DFT results

We ran HSE03 on Mn2CrSn in F-43m and found that its volume is 19.0 Å³/atom. We ran DFT (LDA) on 2H-SiC (+2.4% uniaxial deformation along [1-100]) and found that its volume is 10.4 Å³/atom. Experimentally, unstrained SiC (P63mc) has a volume of 10.34 Å³/atom (diffraction). We ran DFT-r2SCAN on SnZrI5Cl in P1 and found that its volume is 40.2 Å³/atom. We ran PET-OMat-S (machine-learned potential) on MgZnO2 in P-3m1 (+0.5% uniaxial deformation along [0001]) and found that its volume is 10.0 Å³/atom. When Si2GeSn in Cm (-1% uniaxial strain along [010]) is calculated with DFT-HSE06, the volume is 24.8 Å³/atom. When elpasolite Rb2NaInF6 is calculated with WC, the volume is 16.5 Å³/atom. When LuScHf2Ge8 in Cm is calculated with DFT-PBEsol, the volume is 17.9 Å³/atom. When AgPbBrCl2 in Pm is calculated with HSEsol, the volume is 32.5 Å³/atom. We ran DFT-r2SCAN on InGa3Al2Sb6 in Cm and found that its volume is 30.1 Å³/atom. When L10 MnAl is calculated with DFT-HSE06 (remark: doubtful), the volume is 15.2 Å³/atom. We ran DFT-HSE06 on In4AlP4As in Imm2 and found that its volume is 25.1 Å³/atom. When BaSrTiTe4 in P2_1/m is calculated with DFT-PBEsol, the volume is 35.0 Å³/atom. When TiGeO4 in I-4m2 (-2% biaxial strain in the (001) plane) is calculated with DFT-PBEsol, the volume is 10.9 Å³/atom. We ran DFT-r2SCAN on TiCuZn in P4mm and found that its volume is 14.0 Å³/atom. When Cs2TiSe3 in Cmcm (-2% biaxial strain in the (010) plane) is calculated with DFT-PBEsol, the volume is 32.8 Å³/atom. When AgInSTe in I2_12_12_1 is calculated with r2SCAN0, the volume is 28.7 Å³/atom. When LuAsTe in P4/nmm is calculated with MACE-MPA-0 (machine-learned potential), the volume is 24.3 Å³/atom. We ran DFT-PBEsol on Ba2NH in P-3m1 and found that its volume is 21.9 Å³/atom. Experimentally, Ba2NH (R-3m) has a volume of 23.97 Å³/atom (293 K, diffraction). When HfZrV2Si2 in I4mm is calculated with DFT-PBEsol, the volume is 15.8 Å³/atom. When MoPd4 in R-3m ((0001) plane strained biaxially by +1.5%) is calculated with TM, the volume is 15.1 Å³/atom. We ran PET-OMat-S (machine-learned potential) on HfV2O4 in I4_1/amd and found that its volume is 11.0 Å³/atom. When NaLi2BiBr6 in R-3 is calculated with PBEsol+D3, the volume is 27.0 Å³/atom. We ran r2SCAN+SOC on V3WSi2 in Fmm2 and found that its volume is 13.5 Å³/atom. When NaGaAs in C2/m is calculated with HSE12, the volume is 23.3 Å³/atom.